Computed values

As measured, CuFeS2 (I-42d) has a volume of 18.22 Å³/atom (diffraction). When chalcopyrite CuFeS2 is calculated with HSE06, the volume is 18.6 Å^3/atom. We ran r²SCAN on Cl4 Cu1 Li3 (space group Pm-3m) and found that its volume is 16.7 Å^3/atom. As measured, C1 Nb2 S2 (R-3m) has a volume of 15.76 Å³/atom (diffraction). We ran r2SCAN+rVV10 on C1 Nb2 S2 (space group R-3m) and found that its volume is 15.9 Å^3/atom. In experiments on Mo1 O3 (Pnma), the volume is 12.68 Å³/atom (diffraction). We ran r2SCAN+rVV10 on Mo1 O3 (space group R3c) and found that its volume is 12.8 Å^3/atom. We ran r2SCAN+rVV10 on SrAl2I8 (space group P2/c) and found that its volume is 42.3 Å^3/atom. We ran r²SCAN on Au1 Ba1 K3 Mg1 (space group P4/nmm) and found that its volume is 53.2 Å^3/atom. We ran r²SCAN on Heusler Ru2TaGa (space group Fm-3m) and found that its volume is 14.5 Å^3/atom. We ran r2SCAN+rVV10 on Na3PaTe4 (space group Cmmm) and found that its volume is 31.5 Å^3/atom. When As1 Rb1 Rh1 (space group P4/nmm) is calculated with r2SCAN+rVV10, the volume is 30.1 Å^3/atom. We ran r²SCAN on Ca1 Pt2 Si1 (space group P6222) and found that its volume is 19.3 Å^3/atom. We ran r²SCAN on H1 K1 Sn2 (space group P3m1) and found that its volume is 28.7 Å^3/atom. When C5 Sr1 (space group Cmmm) is calculated with r²SCAN, the volume is 11.4 Å^3/atom.